First-principles data

- ZrSi$_2$C$_2$Sn [Imm2], constrained to the GeSi$_2$C$_2$Sn lattice: r²SCAN calculated band gap 0.00 eV
- Li$_2$MgSn intermetallic [P6$_3$/mmc], constrained to the Li$_2$MgPb lattice: HSE06 calculated band gap 0.00 eV
- BAlNP [R3m], +1% biaxial strain in the (0001) plane: GGA-PBEsol calculated band gap 0.75 eV
- Li3SbO4 [Pmn21], on the lattice of Li3AsO4: HSEsol calculated band gap 4.52 eV
- Cu$_3$PS$_4$ [Pc]: HSE06+D3(BJ) calculated band gap 0.00 eV
- Sn$_2$F$_3$I [Cmcm]: HSE06@PBE calculated band gap 2.97 eV
- CrCl$_3$ (chromium chloride) [P3$_2$12]: rVV10 calculated band gap 1.76 eV; vs expt.: CrCl3 (monoclinic layered, C2/m): optical gap = 3.1 eV (optical transmission)
- thortveitite-type In$_2$Ge$_2$O$_7$ [C2/m], P = 12 GPa: revPBE calculated band gap 2.03 eV; vs expt.: In2Ge2O7 (C2/m) at ambient pressure: band gap = 4.43 eV
- CdBeSSe [P3m1]: HSE06 calculated band gap 1.96 eV
- Pt$_3$Pd$_3$GeSi$_2$ [P$\bar{6}$2m], +3.6% (0001) biaxial strain: r²SCAN calculated band gap 0.00 eV
- InAlN$_2$ (indium aluminum nitride) [P3m1], uniaxially strained by +0.5% along [0001]: GGA-PBE calculated band gap 0.86 eV; vs expt.: Al0.5In0.5N (alloy, wurtzite, P63mc): optical gap = 2.56 eV (film, sputtered on sapphire, degenerate n-type 10^20-10^21 cm-3, Burstein-Moss shifted)
- TiS$_2$ (titanium sulfide) [P$\bar{3}$m1], constrained to the SnS$_2$ lattice: HSE06 calculated band gap 1.06 eV; vs expt.: unstrained TiS2 (CdI2 type, P-3m1): band gap = 0.3 eV (single crystal)
- CdZnS2 [P3m1], -1% uniaxial strain along [0001]: HSE06@PBE calculated band gap 2.48 eV
- CdMn3Te4 [R3m], +0.8% biaxial strain in the (0001) plane: GGA-PBE calculated band gap 0.19 eV
- Cs$_2$PbSnBr$_6$ (cesium lead tin bromide) [P4/m], P = 4 GPa: PBEsol+D3 calculated band gap 0.44 eV
- Pb$_2$ZrTiO$_6$ (lead zirconium titanium oxide) [Pmm2], +1.5% (010) biaxial strain: GW (G₀W₀@PBE) (remark: doubtful: the step to a band edge, which was taken from another method's bands, may not hold here) calculated band gap 3.62 eV
- Ga$_3$Al$_5$N$_8$ (gallium aluminum nitride) [Cm], -0.5% (001) biaxial strain: GGA-PBEsol calculated band gap 3.25 eV
- Ta8C5 [R-3m], +1.5% uniaxial strain along [0001]: GGA-PBE calculated band gap 0.00 eV
- MgCdGe$_2$O$_4$ [Pm]: HSE06@PBE calculated band gap 1.97 eV
- GaAl$_4$As$_5$ (gallium aluminum arsenide) [Imm2], uniaxially strained by -0.5% along [001]: GGA-PBE calculated band gap 1.37 eV
- cubic perovskite CaTiO$_3$: GGA-PBEsol calculated band gap 1.82 eV; vs expt.: CaTiO3 (perovskite, Pnma): band gap = 3.5 eV (approximate)
- alpha-GeTe [R3m]: WC calculated band gap 0.41 eV; vs expt.: optical gap = 0.5 eV
- Ca$_2$HfSnO$_6$ (calcium hafnium tin oxide) [Fm$\bar{3}$m]: revPBE calculated band gap 3.93 eV
- BaAl$_2$SnO$_6$ (barium aluminum tin oxide) [R32], P = 7.5 GPa: HSE06@PBE calculated band gap 1.70 eV
- WMoTe4, sheet, +1% biaxial strain in its plane: PBEsol+SOC calculated band gap 0.00 eV
- Sn$_3$MgO$_4$ (tin magnesium oxide) [P4mm]: HSE06@PBE calculated band gap 0.98 eV
- In3AuSn [Cm], -3% uniaxial strain along [010]: GGA-PBE calculated band gap 0.00 eV
- K$_2$AgBiI$_6$ (potassium silver bismuth iodide) [Fm$\bar{3}$m]: GGA-PBEsol calculated band gap 0.59 eV
- In$_2$AlP$_2$Sb [Imm2], +1.5% (100) biaxial strain, out-of-plane dimension fixed: r²SCAN+SOC calculated band gap 0.48 eV
- CuGeO$_2$ [Cmc2$_1$], -3% (001) biaxial strain, out-of-plane dimension fixed: GGA-PBE calculated band gap 0.00 eV
- InBr [Cmcm], at 1.5 GPa: HSE06@PBE calculated band gap 1.09 eV; vs expt.: InBr (Cmcm) at ambient pressure: band gap = 2.13 eV (single crystal, 2 K, wavelength-modulated absorption)
- Li5F3Cl2 [R-3m], at 1.5 GPa: r²SCAN calculated band gap 5.63 eV